Relaxed structures from a DFT study of Si on N's site in Ta3N5 (Cmcm)

They can include metastable forms and reference structures, such as a clean host or a free molecule. Learned potentials proposed many of the starting structures, and made any amorphous part.

A periodic cell (N99SiTa60, charge +3), relaxed in r2SCAN:
160
Lattice="5.8084 -5.1308 10.2984 5.8084 -5.1308 -10.2984 13.553 5.1308 0" pbc="T T T"
Ta 15.522 -1.351 -9.671
N 13.593 -1.975 -9.54
N 5.811 -4.551 -9.085
Ta 9.707 -3.113 -7.708
Ta 13.572 -3.112 -7.724
N 11.638 -2.422 -7.729
N 15.503 -2.408 -7.722
N 5.812 -4.58 -6.382
N 9.682 -4.635 -6.379
N 13.565 -4.642 -6.375
N 15.485 0.496 -6.375
N 9.686 -1.963 -5.92
N 13.562 -1.967 -5.912
N 21.297 -1.951 -5.909
N 17.436 -1.948 -5.906
Ta 9.674 -6.491 -5.782
N 5.814 -1.96 -5.82
Ta 11.63 -1.356 -5.775
Ta 15.502 -1.357 -5.766
Ta 19.365 -1.301 -5.791
Ta 7.747 -1.374 -5.721
Ta 5.817 -3.739 -4.527
Ta 9.697 -3.74 -4.544
Ta 13.564 -3.735 -4.548
Ta 17.437 -3.735 -4.526
Ta 15.488 1.377 -4.523
N 3.867 -3.149 -4.375
N 7.766 -3.146 -4.373
N 11.626 -3.137 -4.39
N 15.494 -3.143 -4.384
N 19.369 -3.142 -4.378
N 13.555 1.988 -4.391
N 9.712 -5.593 -3.928
N 13.533 -5.596 -3.928
N 7.766 -0.476 -3.915
N 11.62 -0.466 -3.93
N 15.492 -0.472 -3.92
N 19.379 -0.468 -3.93
N 11.622 -7.792 -2.559
Ta 9.685 -7.097 -2.616
Ta 13.56 -7.1 -2.613
N 5.812 -2.68 -2.559
N 9.691 -2.713 -2.56
N 13.557 -2.708 -2.565
N 17.428 -2.678 -2.565
N 21.316 -2.689 -2.558
Ta 3.866 -2.025 -2.562
Ta 7.742 -2.015 -2.555
Ta 11.625 -1.987 -2.586
Ta 15.505 -1.994 -2.57
Ta 19.369 -1.995 -2.587
N 11.622 2.436 -2.578
N 15.484 2.429 -2.571
Ta 13.557 3.113 -2.585
N 9.541 -5.591 -1.218
N 13.698 -5.595 -1.219
N 17.46 -5.608 -1.227
N 21.317 -5.6 -1.238
N 3.867 -0.471 -1.236
N 7.777 -0.487 -1.217
N 11.628 -0.467 -1.219
N 15.468 -0.474 -1.213
N 19.32 -0.463 -1.227
N 19.355 -3.15 -0.759
N 11.621 -3.127 -0.804
N 9.697 1.997 -0.759
Ta 11.622 -8.918 -0.667
N 9.709 -8.227 -0.678
N 13.537 -8.231 -0.68
Ta 9.706 -3.719 -0.677
Ta 13.535 -3.721 -0.681
N 7.752 -3.168 -0.742
N 15.48 -3.165 -0.748
N 3.864 -3.13 -0.749
N 13.554 2.005 -0.749
Ta 17.416 -3.755 -0.627
Ta 21.253 -3.772 -0.649
Ta 5.799 -3.742 -0.62
Ta 7.778 1.365 -0.616
Ta 11.634 1.386 -0.611
Ta 15.472 1.387 -0.607
Ta 9.506 -6.612 0.522
Ta 13.732 -6.614 0.526
Ta 17.516 -6.471 0.616
Ta 3.872 -1.358 0.631
Ta 7.754 -1.374 0.627
Ta 11.616 -1.358 0.622
Ta 15.46 -1.358 0.622
Ta 19.276 -1.333 0.611
N 15.567 -7.038 0.745
N 21.226 -1.9 0.747
Ta 13.562 3.829 0.658
N 5.818 -1.954 0.767
N 9.691 -2.039 0.764
N 13.54 -2.04 0.764
N 17.386 -1.963 0.763
N 11.634 3.186 0.766
N 15.488 3.186 0.765
N 10.147 -4.698 1.204
N 13.093 -4.699 1.201
N 5.761 -4.627 1.23
N 17.468 -4.632 1.223
N 21.288 -4.612 1.203
N 3.897 0.514 1.205
N 7.777 0.481 1.226
N 11.621 0.491 1.233
N 15.453 0.492 1.233
Si 11.62 -5.392 1.866
Ta 11.619 -8.1 2.547
N 9.657 -7.54 2.489
N 13.584 -7.541 2.487
Ta 5.796 -3.101 2.575
Ta 9.688 -3.074 2.644
Ta 13.549 -3.075 2.647
Ta 17.424 -3.108 2.585
Ta 21.276 -3.114 2.596
N 7.754 -2.452 2.58
N 15.476 -2.453 2.582
N 3.868 -2.405 2.574
N 11.618 -2.363 2.598
N 19.353 -2.413 2.571
Ta 11.626 2.036 2.58
Ta 15.477 2.036 2.575
N 13.557 2.739 2.574
N 5.812 -4.633 3.928
N 9.691 -4.646 3.914
N 13.549 -4.649 3.915
N 17.428 -4.636 3.923
N 11.624 0.506 3.93
N 15.488 0.5 3.925
N 5.807 -1.955 4.382
N 9.679 -1.961 4.388
N 13.552 -1.962 4.392
N 17.425 -1.952 4.386
N 21.302 -1.962 4.383
Ta 7.724 -1.357 4.528
Ta 19.362 -1.356 4.532
Ta 11.617 -1.333 4.544
Ta 15.505 -1.343 4.541
Ta 9.683 -6.506 4.573
Ta 5.809 -3.756 5.76
Ta 9.683 -3.755 5.787
Ta 13.557 -3.751 5.79
Ta 17.427 -3.747 5.767
Ta 15.484 1.388 5.764
N 11.616 -3.151 5.916
N 3.876 -3.137 5.912
N 7.746 -3.146 5.912
N 15.489 -3.15 5.905
N 9.66 -5.606 6.378
N 11.619 -0.464 6.382
N 15.495 -0.469 6.373
N 19.364 -0.469 6.378
N 9.673 -2.703 7.734
N 13.559 -2.702 7.72
Ta 11.63 -2.008 7.721
Ta 15.503 -2.013 7.717
N 19.368 -0.474 9.073
N 11.64 -3.166 9.538
Ta 9.737 -3.777 9.655
